Crystal  Space group  Case  Functional  Remark  Result  experimental value
CaLaPrZn  No. 139  -  HISS  -  net magnetization 0.56 μ_B/atom  -
Ti6GeSi  No. 187  -  OFR2  doubtful: it includes the strain energy of another functional's geometry  formation energy -0.44 eV atom⁻¹  -
BaCu2InS4  No. 23  -  PET-OMat-S (machine-learned potential)  -  Hill-averaged shear modulus G_H 16.43 GPa; Young's modulus E in the Hill approximation 44.74 GPa; Voigt-Reuss-Hill Poisson ratio ν_VRH 0.361; longitudinal wave velocity of the polycrystalline aggregate 4.046 km/s; speed of sound (shear waves, polycrystal) 1.886 km/s; Debye temperature from elastic wave velocities 223.0 K  -
KAs4O6Cl  P6/mmm  -  DFT-r2SCAN  -  calculated energy gap 3.92 eV  -
LaCu2GeSi  I4mm  -  HISS  -  electronic density of states near the Fermi level (within about 0.2 eV) 0.225 states/eV per atom; Hill-averaged shear modulus G_H 70.21 GPa; Young's modulus E in the Hill approximation 172.5 GPa; elastic stiffness coefficient c11 198.3 GPa; elastic stiffness coefficient c12 45.14 GPa; elastic stiffness coefficient c13 76.34 GPa  -
CdBeSSe  No. 156  -  r2SCAN+D3(BJ)  -  static dielectric constant 8.5  -
Ti4Nb3MoN4  No. 107  -  DFT-PBEsol  -  bulk elastic modulus 230 GPa  -
K2PtTe2  Cmc21  -  DFT-PBEsol  -  CBM effective mass 0.48 mₑ  -
Ta2Ge  No. 139  -  r2SCAN+SOC  -  electronic density of states near the Fermi level (within about 0.2 eV) 0.400 states/eV per atom; mean Fermi velocity ⟨v_F⟩ 5.624 10⁵ m/s  -
CdHg2ZnS4  No. 8  -1.5% [100] uniaxial strain, lateral dimensions fixed  DFT-r2SCAN  -  elastic strain energy 1.762 meV atom⁻¹; σ (uniaxial, tension positive) -1.569 GPa  -
Ga4NAs2Sb  No. 82  -  TASK  -  hole effective mass m_h* harmonically averaged over directions 0.148 mₑ  -
NaGaIn2I6  No. 148  -  DFT-PBEsol  doubtful  static dielectric constant 16.2  -
Pb5S2Se2Te  R3m  -  r2SCAN+rVV10  -  formation energy -0.65 eV atom⁻¹  -
Pb3Zr2SnO9  No. 156  -  DFT-r2SCAN  -  calculated E_g^dir 3.544 eV  -
Li7AgO4  No. 215  -  MACE-MPA-0 (machine-learned potential)  -  formation energy -1.59 eV atom⁻¹  -
SrCaNCl  No. 166  -  r2SCAN+D4  without LO-TO splitting  highest optical phonon frequency at Γ 491 cm⁻¹  -
Sc3ZrSb2  No. 115  -  DFT-PBEsol  -  frequency of the lowest Γ-point optical mode (negative values denote imaginary frequencies) 89.79 cm⁻¹; basal-plane resistivity due to electron-phonon scattering at 300 K 35.54 μΩ-cm; phonon-induced electrical resistivity in the c direction at 300 K 104.3 μΩ-cm; electron-phonon coupling strength λ 0.292; electron mean free path at 300 K 4.404 nm  -
Ba2LaTaO6  No. 148  -  DSH  -  calculated E_g^dir 6.511 eV  -
CoC2N2S2  No. 12  under an applied pressure of 1 GPa  rVV10  doubtful  mean atomic volume 14.8 Å^3/atom  CoC2N2S2 (C2/m) at ambient pressure: volume 16.72 Å³/atom (300 K, diffraction)
Sr2Ir3Ag  No. 166  -  DFT-HSE06  -  electronic density of states near the Fermi level (within about 0.2 eV) 0.737 states/eV per atom  -
TaNbCN  P-6m2  -  DFT-r2SCAN  -  basal-plane resistivity due to electron-phonon scattering at 300 K 25.93 μΩ-cm; phonon-induced electrical resistivity in the c direction at 300 K 81.70 μΩ-cm; electron-phonon coupling strength λ 0.567; electron mean free path at 300 K 3.748 nm  -
GaAlNAs  No. 115  -  DFT-HSE06  -  elastic stiffness coefficient c33 158.8 GPa; elastic stiffness coefficient c44 81.16 GPa; Voigt-Reuss-Hill Poisson ratio ν_VRH 0.269; empirically estimated Vickers hardness 9.494 GPa; longitudinal wave velocity of the polycrystalline aggregate 6.436 km/s; speed of sound (shear waves, polycrystal) 3.617 km/s  -
SrAg2PtGe  No. 107  -  DFT-PBEsol  -  mean atomic volume 20.6 Å^3/atom  -
Ge3Si7  No. 160  (0001) biaxial strain, ε = +0.75%  DFT (LDA)  -  calculated energy gap 0.41 eV  Si0.70Ge0.30 (alloy, amorphous): optical gap 1.5 eV (film, hydrogenated amorphous alloy)
Sc2SiSe  No. 166  -  DFT-HSE06  without LO-TO splitting  highest optical phonon frequency at Γ 353 cm⁻¹  -
KO2Cl  No. 15  -  DFT-r2SCAN  -  mean atomic volume 19.6 Å^3/atom  KO2Cl (Cmcm): volume 18.07 Å³/atom (293 K, diffraction)
Si3C2  No. 8  (001) biaxial strain, ε = -1.6%  PET-OMAD-S (machine-learned potential)  -  elastic strain energy 4.415 meV atom⁻¹; avg. in-plane stress (+ = tension) -3.547 GPa  -
B2 NiMn  -  ε_[111] = +1.5%, uniaxial  DFT-r2SCAN  -  unit-cell parameter a 2.932 angstrom; crystallographic density D_x 7.486 g/cm3; mean nearest-neighbor separation 2.529 angstrom; shortest center-to-vertex distance in the Mn coordination polyhedron 2.529 angstrom; maximum first-shell Mn–neighbour separation r_max 2.569 angstrom; avg. transverse strain ε_T -0.259 %  unstrained NiMn (β, cubic, Pm-3m): a = 2.97 Å (powder, precipitate isolated from aged Fe-Ni-Mn martensite, X-ray diffraction)
ZrTiZnGa  No. 119  -  HSE03+SOC  -  mean atomic volume 17.1 Å^3/atom  -
ZnTe  -  ε_[111] = +1%, uniaxial  DFT-r2SCAN  without LO-TO splitting  highest optical phonon frequency at Γ 175 cm⁻¹  unstrained ZnTe (zinc blende, F-43m): highest zone-centre phonon 177 cm⁻¹ (single crystal, 300 K, off-resonance Raman)
ZrPd2Au  I4/mmm  -  DFT-HSE06  -  electronic density of states near the Fermi level (within about 0.2 eV) 0.278 states/eV per atom; mean Fermi velocity ⟨v_F⟩ 6.970 10⁵ m/s  -
ZnRh2Ga  No. 225  -  DFT-PBEsol  -  frequency of the lowest Γ-point optical mode (negative values denote imaginary frequencies) 188.0 cm⁻¹  -